Computed values

| crystal | symmetry | case | measured | method | remark | result |
|---|---|---|---|---|---|---|
| LiLa2FeO6 | #148 | Bi-for-Fe substitution, 1/4 substitution | - | r²SCAN | not the ground state | cell length a 5.534 Å; cell length c 13.32 Å; average bond length at the dopant site (6 nearest neighbors) 2.062 Å; volume change per atom 5.030 % |
| ZrMn4In | #216 | W-for-Zr substitution, 1/4 substitution | - | r²SCAN | doubtful | cell length a 7.121 Å; average bond length at the dopant site (16 nearest neighbors) 2.911 Å; volume change per atom -13.40 % |
| Zr2PtNi2 | #127 | Au-for-Pt substitution, 1/6 substitution | - | r²SCAN | - | cell length a 6.938 Å; cell length c 3.286 Å; average bond length at the dopant site (14 nearest neighbors) 3.015 Å; volume change per atom 0.587 % |
| Ti5V3Al2N6 | P3m1 | Bi substituting for Ti (site 2 of 5), 5% Bi | - | r²SCAN | - | cell length a 2.958 Å; cell length c 23.45 Å; volume change per atom 2.328 % |
| wurtzite-derived BeSiN2 | - | S-for-N substitution (site 2 of 2), 1/32 substitution | - | HSE06 | - | cell length a 4.987 Å; b-axis lattice constant 5.760 Å; cell length c 4.703 Å; average bond length at the dopant site (4 nearest neighbors) 2.084 Å; volume change per atom 1.973 % |
| V5Co8 | #166 | - | - | PBEsol | - | cell length a 4.585 Å; cell length c 24.00 Å; crystal density 8.281 g/cm³; mean nearest-neighbour (NN) spacing 2.340 Å; minimum interatomic distance 2.234 Å |
| BeAg2SnSe4 | #82 | Cl-for-Se substitution, 1/16 substitution | - | HSE06 | - | cell length a 5.993 Å; cell length c 11.09 Å; d_avg (doped site to nearest atom) 1.997 Å; volume change per atom 1.115 % |
| α′-AlH3 | - | - | a = 6.47, b = 11.117, c = 6.562 Å (powder neutron diffraction, on the paper's own axes) | r²SCAN | - | cell length a 6.473 Å; b-axis lattice constant 11.05 Å; cell length c 6.547 Å |